Computed values

r2SCAN run on AlBV (space group #63) finished: volume = 10.8 Å³/atom
HSE06 with PBEsol spin-orbit shift and charged-cell correction run on 4H-SiC crystal grown in hydrogen (10^−1 bar, 1800 °C, anion share 0.5) with Al incorporated at 10^17.5 cm⁻³ and then heat-treated at 1200 °C (remark: hydrogen from H2 or its compound with the anion, whichever gives it the lower chemical potential) finished: acceptor level = 0.213 eV
HSE06, with the vacuum from r²SCAN+rVV10 run on baddeleyite-type niobium oxynitride (100) surface finished: ionisation energy by HSE06 at the most stable face = 7.79 eV, electron affinity by HSE06 = 5.04 eV
r2SCAN run on CrVO4-type titanium(III) phosphate finished: volume = 11.1 Å³/atom [lab value: volume 11.09 Å³/atom (diffraction)]
PBE run on B2 YRh (space group Pm-3m), (110) surface finished: work function = 3.57 eV
r2SCAN run on GeLa2Pt (111) surface (space group #38) finished: surface energy = 0.87 J/m2
DD-RSH-CAM with spin-orbit coupling run on GeHg2O4 (space group #70) finished: calculated band gap = 3.15 eV
r²SCAN+rVV10 run on Gd2I2Sn (space group #164) finished: volume = 36.0 Å³/atom